[r2SCAN+rVV10] Cs₂WS₄ (cesium tetrathiotungstate) [Pm]: density = 4.09 g/cm^3, cohesive energy = 4.36 eV atom⁻¹
[r²SCAN] CNSeI [Pnma]: volume per atom = 28.3 Å^3/atom
[r2SCAN+U] KCuCrF₆ [P4mm]: volume per atom = 13.9 Å^3/atom [expt.: KCuCrF6 (P21/c): volume = 13.50 Å³/atom (diffraction)]
[r²SCAN] Na3V5O12 [C2/c]: volume per atom = 13.4 Å^3/atom